Computed values

Calculations on the (110) face of chalcopyrite CuAlTe2 (6.4 Å thick film) with PBE+D3(BJ) (remark: doubtful: the gap is so narrow that the bands may be crossed or inverted) yield a theoretical band gap of 0.1 eV. When bulk CuAlTe2 (I-42d) is measured, the band gap is 2.06 eV (approximate).
Calculations on a neutral B_i center in monoclinic CsRbB2C14 (No. 8) (36-atom simulation cell, with respect to the elemental phases) with PW91 (remark: doubtful: it includes the strain energy of another functional's geometry) yield a formation enthalpy of 5.7 eV.
With PBE, we obtain for the (100) surface of LiBeP (P4/nmm) (3.6 Å film) a surface energy σ of 0.6 J/m2.
With PBE+D3(BJ), we obtain for a sheet of HfSSe (P21/m) (1 layer) a mean nearest-neighbour distance of 2.581 Å, a geometric thickness (center to center of the outermost atoms) of 3.235 Å, a unit cell dimension a of 3.676 Å and a b-axis lattice constant of 6.349 Å.
With r²SCAN, we obtain for a Zr_La center in tetragonal LaAl6 (No. 125) (sublattice concentration 1/4) a unit cell dimension a of 5.912 Å, a unit cell dimension c of 7.915 Å, an average nearest-neighbor distance at the 12-coordinate dopant site of 3.152 Å and a volume change per atom of -3.689 %.
Calculations on the (11-20) face of rhombohedral WMoB4 (No. 160) (9.0 Å thick film) with PET-MAD-S 1.6 (machine-learned potential) yield a surface energy σ of 3.0 J/m2.
Calculations on a sheet of In2SeS (R3m) (3 layers) with LDA yield a m_h* (harmonic average over directions) of 2.800 m₀.
Calculations on the (001) surface of rutile TiO2 (P42/mnm) (5.9 Å film) with PBE yield a VBM depth below vacuum of 6.9 eV. Experiment gives it an ionisation energy of 7.57 eV (single crystal, (001) face, UPS work function plus XPS valence-band edge).